With r2SCAN, we obtain for Ga5Co2Hf (space group I4/mmm, No. 139) a ΔH_f of -0.30 eV/atom.
Calculations on Fr5Rb3H8 (space group R-3m) with r2SCAN+rVV10 shifted to the HSE06 gap yield an absorption threshold for vertical transitions at α = 1 μm⁻¹ of 2.97 eV, a calculated offset of the absorption onset above the band gap of 0.12 eV, an absorption threshold for vertical transitions at α = 10 μm⁻¹ of 3.71 eV, a direct optical absorption coefficient α at λ = 589 nm of 0.00 per μm and an ideal solar cell efficiency for a 0.5 μm thick absorber with direct absorption only of 5.1 %.
With r2SCAN, we obtain for Rb3AgSe2O8 (space group P-3m1, No. 164) a number of 4p electrons per rubidium atom in filled states of 6.0, a rubidium 4p band centre (filled states only, valence band top at zero) of -8.73 eV, a number of 4d electrons per silver atom in filled states of 9.9, a silver 4d band centre (filled states only, valence band top at zero) of -0.96 eV, a number of 4p electrons per selenium atom in filled states of 1.4 and a selenium 4p band centre (filled states only, valence band top at zero) of -5.54 eV.
Calculations on BiICl2 (space group C2/m, No. 12) with r2SCAN shifted to the HSE06 gap with spin–orbit coupling yield a refractive index at 589 nm in a direction 37° from the a axis of 2.27, a n(589 nm) at 48° from c of 2.79 and a refractive index for 589 nm light polarised parallel to the b-axis of 2.85.
With r2SCAN, we obtain for Ni2SrS3 (space group P4_12_12, No. 92) a ⟨V_Bader⟩(Sr) of 20.1 Å3, a ⟨V_Bader⟩(Ni) of 13.9 Å3 and a ⟨V_Bader⟩(S) of 24.2 Å3.
Calculations on Li2O (lithium oxide) (space group Fm-3m, No. 225) with r2SCAN shifted to the HSE06 gap yield a long-wavelength index of refraction of 1.61, an ε_∞ of 2.60, an index of refraction at 589 nm of 1.63, a V-number of 54, an absorption threshold for vertical transitions at α = 1 μm⁻¹ of 7.16 eV and a calculated offset of the absorption onset above the band gap of 0.51 eV. Experiment gives it a refractive index of 1.644 (at 589.3 nm, 293 K) and an electronic permittivity of 2.68 (infrared reflectivity).
Calculations on ZnHgSe2 (space group Pmn2_1, No. 31) with r2SCAN+rVV10 yield a second-order elastic constant C44 of 27.8 GPa, a second-order elastic constant C55 of 28.9 GPa and a second-order elastic constant C66 of 10.6 GPa.
Calculations on Mg3Sb2 (space group C2/m) with r2SCAN+rVV10 yield a ⟨V_Bader⟩(Mg) of 7.8 Å3 and a ⟨V_Bader⟩(Sb) of 55.7 Å3.